WCoYNaO6 (P21, monoclinic), neutral yttrium antisite on the sodium site, calculated in a cell of 40 atoms | HISS (remark: doubtful) | calculated widest gap near the Fermi level: 3.035 eV | calculated gap between filled and empty levels: 0.643 eV
MoW3S2Se6 (Cm, monoclinic), tungsten-site niobium (next to 6 Se), substituted fraction x = 1/6 | rVV10 | calculated widest gap near the Fermi level: 0.687 eV | calculated gap between filled and empty levels: 0.000 eV
Al4PAs3 (Pm, monoclinic), neutral aluminum vacancy (site 3 of 4), calculated in a cell of 32 atoms | DD-r²SCANH | calculated widest gap near the Fermi level: 1.445 eV | net spin moment of the cell: 3 μB | largest spin moment on one atom: 0.300 μB
Al3Ga2AsSb4 (P1, triclinic) | r²SCAN+SOC | calculated widest gap near the Fermi level: 0.643 eV | calculated gap between filled and empty levels: 0.643 eV
Al2Sc3YN6 (C2/m, monoclinic), neutral yttrium antisite on the scandium site (site 2 of 2), calculated in a cell of 36 atoms | RS-DDH | calculated widest gap near the Fermi level: 1.256 eV | calculated gap between filled and empty levels: 1.256 eV
cadmium pyrophosphate (P-1, triclinic) | HSE06 hybrid DFT | calculated widest gap near the Fermi level: 4.746 eV | calculated gap between filled and empty levels: 4.746 eV
Al6NAsSb4 (C2, monoclinic) | PBE0 (remark: doubtful) | calculated widest gap near the Fermi level: 0.981 eV | calculated gap between filled and empty levels: 0.981 eV
Sr3GeO5 (P-43m, cubic), germanium-site bismuth, substituted fraction x = 1/4 | DFT-LDA | calculated widest gap near the Fermi level: 1.313 eV | calculated gap between filled and empty levels: 0.192 eV
wolframite-type magnesium tungstate (P2/c, monoclinic) | HISS | calculated widest gap near the Fermi level: 5.823 eV | calculated gap between filled and empty levels: 5.823 eV; vs measured: band gap 4.06 eV (wolframite, monoclinic)
calcium orthogermanate (Fddd, orthorhombic), germanium-site gallium, substituted fraction x = 1/6 | HISS | calculated widest gap near the Fermi level: 4.987 eV | calculated gap between filled and empty levels: 0.599 eV | net spin moment of the cell: 1 μB | largest spin moment on one atom: 0.226 μB
zinc-blende AlAs (F-43m) | DD-RSH-CAM | calculated widest gap near the Fermi level: 2.268 eV | calculated gap between filled and empty levels: 2.268 eV; vs measured: band gap 2.16 eV (cubic, indirect)
Sb4SSe3Te2 (Cm) | HSE06+D3(BJ) | calculated widest gap near the Fermi level: 0.646 eV | calculated gap between filled and empty levels: 0.646 eV
zinc blende ZnSe (F-43m, cubic) | r²SCANh | calculated widest gap near the Fermi level: 2.531 eV | calculated gap between filled and empty levels: 2.531 eV; vs measured: band gap 2.67 eV (300 K, direct)
Zn4Mg4S7Se (P3m1, trigonal), zinc-site bismuth (site 4 of 4), substituted fraction x = 1/12 | PBEsol0 (remark: doubtful) | calculated widest gap near the Fermi level: 1.873 eV
TiK2S3 (C2/c, monoclinic), titanium-site bismuth, substituted fraction x = 1/4 | HSE06 hybrid DFT (remark: doubtful: a missing or small moment may come from starting with too little spin, or none) | calculated widest gap near the Fermi level: 1.503 eV | calculated gap between filled and empty levels: 0.000 eV | net spin moment of the cell: 0.000 μB | largest spin moment on one atom: 0.000 μB
Zn3MgSe2Te2 (P3m1, trigonal), zinc-site aluminum (next to 1 Se and 3 Te), substituted fraction x = 1/12 | HSE06 hybrid DFT | calculated widest gap near the Fermi level: 1.696 eV | calculated gap between filled and empty levels: 0.000 eV
PtSnZr2Se8 (P3m1, trigonal) | HSE06+D3(BJ) | calculated widest gap near the Fermi level: 0.501 eV | calculated gap between filled and empty levels: 0.501 eV
kyanite (Al2SiO5) (P-1), Bi substituting for Al (site 4 of 4), 1 in 8 | r²SCAN+rVV10 (remark: doubtful: the cell isn't fully relaxed) | calculated widest gap near the Fermi level: 4.406 eV | calculated gap between filled and empty levels: 4.406 eV; vs measured: undoped Al2SiO5 (kyanite, P-1): band gap 9.4 eV (300 K, normal-incidence specular reflectance)
AlGaB2P4 (Cm, monoclinic), neutral boron vacancy (site 1 of 2), calculated in a cell of 32 atoms | HSE06 hybrid DFT (remark: doubtful: the moment doesn't fit the electron count, so bands are partly filled on this k-mesh) | calculated widest gap near the Fermi level: 0.747 eV | calculated gap between filled and empty levels: 0.000 eV | net spin moment of the cell: 0.750 μB | largest spin moment on one atom: 0.255 μB
AgAlSSe (I212121), P substituting for Se, 1 in 8 | DFT (PBEsol) | calculated widest gap near the Fermi level: 1.256 eV | calculated gap between filled and empty levels: 0.000 eV
Zn3Be2S3Se2 (R3m, rhombohedral), neutral sulfur vacancy (next to 3 Be and 1 Zn), calculated in a cell of 40 atoms | HSE06 hybrid DFT | calculated widest gap near the Fermi level: 2.074 eV | calculated gap between filled and empty levels: 2.074 eV
fergusonite lutetium niobate | DD-r²SCANH | calculated widest gap near the Fermi level: 6.125 eV | calculated gap between filled and empty levels: 6.125 eV
γ-sodium molybdate, neutral interstitial oxygen, calculated in a cell of 28 atoms | DFT (PBEsol) | calculated widest gap near the Fermi level: 3.186 eV | calculated gap between filled and empty levels: 3.186 eV; vs measured: undoped Na2MoO4 (Fd-3m): optical gap 4.57 eV (absorption edge from [F(R)hv]^2 plot, UV-Vis diffuse reflectance)
WMg2SrN4 (Pmn21, orthorhombic) | r²SCAN0 | calculated widest gap near the Fermi level: 4.906 eV | calculated gap between filled and empty levels: 4.906 eV